First-principles data

compound, space group, case, measured, theory, remark, result
CuScSiO4, I212121, under 3 GPa pressure, -, rev-vdW-DF2, -, effective mass of electrons 0.62 mₑ
WMoS3Se, P3m1, "ε_[0001] = -3%, uniaxial", -, DFT-PBEsol, -, theoretical minimum direct band gap 1.166 eV
YScAlN3, Imm2, -, -, DFT-r2SCAN, -, direction-averaged hole mass m_h (harmonic mean) 0.434 mₑ
Ba2ZrSnO6, P4/mmm, +3% biaxial strain in the (100) plane, -, PET-OMAD-S (machine-learned potential), -, energy relative to the unstrained structure 23.86 meV/atom; mean in-plane stress (negative in compression) 8.322 GPa
NbFeSb, F-43m, -, -, DFT-PBE, -, theoretical minimum direct band gap 1.155 eV
LiBiO2, P4mm, "biaxial ε_∥ = +1.5%, (100) plane", unstrained LiBiO2 (Ibam): volume 14.51 Å³/atom (diffraction), PBE+D3(BJ), -, atomic volume 13.9 Å³/atom
MnSb2F12, -, "2D form, uniaxially strained in-plane by +1.5%, normal to a shortest lattice vector", -, DFT-r2SCAN, -, in-plane strain perpendicular to the loading direction -0.457 %
VGeO4, I41md, -, -, PET-OMat-S (machine-learned potential), -, G_H 118.1 GPa; modulus of elasticity (Hill average) 300.5 GPa; elastic stiffness coefficient c11 447.1 GPa; elastic stiffness coefficient c12 24.54 GPa; elastic stiffness coefficient c13 156.8 GPa; elastic stiffness coefficient c33 423.5 GPa
AuAgHg6, R-3m, -, -, r2SCAN+rVV10, -, density of states N(E) averaged over approximately E_F ± 0.2 eV 0.308 states/eV per atom
Zr2Ti3N5, R-3m, -, -, DFT (LDA), -, a-axis lattice constant 3.058 Å; unit-cell parameter c 37.37 Å; crystal density 6.518 g cm⁻³; ⟨d_NN⟩ 2.140 Å; minimum first-shell distance around Ti 2.118 Å; maximum distance from Ti to its first-shell neighbors 2.119 Å
rocksalt titanium(III) nitride, Fm-3m, -, -, AM05, without LO-TO splitting, maximum zone-center phonon frequency (no LO-TO splitting) 536 cm^-1
CaMgF4, Cmmm, "uniaxially strained by +3.6% along [100], zero transverse strain", -, MACE-MPA-0 (machine-learned potential), -, energy relative to the unstrained structure 8.662 meV/atom; stress along the uniaxial loading direction (positive for tension) 5.292 GPa
Tl2CdGeTe4, I-42m, +2% uniaxial strain along [001], -, DFT-PBEsol, -, average transverse strain -0.609 %
BiNO4, I41/amd, -, -, SevenNet-l3i5 (machine-learned potential), -, atomic volume 12.7 Å³/atom
Zr2GeO6, Immm, -, -, DFT-PBEsol, -, atomic volume 10.3 Å³/atom
Ir2NiCuAl4, Cmmm, "ε_[010] = +2.4%, uniaxial", -, LDA (VWN), -, density of states N(E) averaged over approximately E_F ± 0.2 eV 0.329 states/eV per atom